First-principles data

crystal  symmetry  theory  average volume per atom [A^3/atom]  experimental value
Zr6Sn2P  P-62m, No. 189  DFT-r2SCAN  21.5  -
Nb13Pd3  Amm2, No. 38  DFT-r2SCAN  17.4  -
LuCo3P2  Pmmn, No. 59  DFT-r2SCAN  12.5  -
Y6PtS4  Cmcm, No. 63  DFT-r2SCAN  22.8  -
Fr3NaCl4  Amm2  r²SCAN+rVV10  37.5  -
YZrIn2  P4/mmm, No. 123  DFT-r2SCAN  23.9  -
Co2Ti3W(PO4)6  R3, No. 146  r²SCAN+U  12.3  -
Li2AcRhH8  P-3m1, No. 164  DFT-r2SCAN  9.9  -
Ir2Se3  R-3c  DFT-r2SCAN  19.1  -
copper antimony disulfide  C2/c, No. 15  r²SCAN+rVV10  25.6  CuSbS2 (Pnma): volume 20.69 Å³/atom (diffraction)
Ba2Ni2Sn2N  C2/m, No. 12  DFT-r2SCAN  24.5  -
YMgSi3  Cmcm, No. 63  DFT-r2SCAN  19.1  -